DFT results

B2 MgAg (space group Pm-3m, cubic) was studied in PBE+D3, where its bulk modulus B equals 75 GPa. In experiments on MgAg (Pm-3m), the bulk modulus is 68.6 GPa (beta', single crystal, 77 K, from single-crystal elastic constants). CeAl2 (space group Fd-3m) was studied in vdW-DF-cx, where its bulk modulus B equals 76 GPa. Experimentally, it has a bulk modulus of 63 GPa (C15 Laves, powder, 298 K, methanol-ethanol medium, high-pressure XRD). ZrW2O8 (space group P213) was studied in r2SCAN+D4, where its bulk modulus B equals 100 GPa. In experiments on it, the bulk modulus is 72.5 GPa (cubic). chalcopyrite AgGaS2 (space group I-42d) was studied in vdW-DF2, where its theoretical E_gap equals 0.58 eV. Experimentally, it has a band gap of 2.73 eV. Within r2SCANh, rhombohedral chromium tribromide is found to have a theoretical E_gap of 2.97 eV. When CrBr3 (R-3) is measured, the optical gap is 1.48 eV (1.6 K, photoluminescence). Sr2CuO2Br2 (space group I4/mmm, tetragonal) was studied in r2SCAN+U+rVV10 (remark: in its own antiferromagnetic order), where its net spin moment equals 0.00 μ_B/atom. Within r2SCAN+D3, 6H-perovskite Ba3MgSb2O9 is found to have a mean atomic volume of 14.2 Å³ per atom. Experiment gives it a volume of 14.21 Å³/atom (diffraction). NiNb2O6 (space group Pbcn) was studied in HSE06+D3 (remark: D3 may have made this false), where its theoretical E_gap equals 4.20 eV. As measured, it has a band gap of 2.2 eV (columbite-type orthorhombic). Within GGA-PBE, double perovskite Ba2MgWO6 (space group Fm-3m) is found to have a lattice parameter a of 8.176 angstrom. Experiment gives it a = 8.099 Å (powder X-ray diffraction). chalcopyrite zinc germanium arsenide (space group I-42d, tetragonal) was studied in HSEsol, where its elastic stiffness c33 equals 116 GPa, its elastic stiffness c44 equals 58.8 GPa and its elastic stiffness c66 equals 57.3 GPa. full-Heusler Co2FeGa was studied in AM05, where its mean atomic volume equals 11.2 Å³ per atom. When it is measured, the volume is 11.80 Å³/atom (diffraction). Within AM05, A15 V3Ge is found to have a lattice parameter a of 4.699 angstrom. Measurements on it find a = 4.769 Å (beta-W type (A15), X-ray diffraction). K3B6O10Br (space group R3m) was studied in GGA-PBEsol, where its lattice parameter a equals 10.106 angstrom and its unit cell dimension c equals 8.893 angstrom. Experiment gives it a = 10.125, c = 8.869 Å (296 K, diffraction). Within GGA-PBE, Nb (niobium) is found to have a speed of sound for longitudinal waves of 4.95 km/s, a shear sound velocity of 1.80 km/s and a Debye temperature of 225 K. When it is measured, the longitudinal speed of sound is 5.033 km/s (bcc, polycrystal, textured, <110> along BD), the transverse speed of sound is 2090 m/s and the Debye temperature is 275 K (bcc, calorimetric, approximate). Within PBE0, pyrite-type MnSe2 (space group Pa-3) is found to have a formation enthalpy of -0.72 eV per atom. In experiments on it, the formation enthalpy is -180.5 kJ/mol, or -0.62359 eV/atom (298 K). low-barium disilicate was studied in GGA-PBEsol, where its mean atomic volume equals 14.9 Å³ per atom. As measured, it has a volume of 15.05 Å³/atom (diffraction).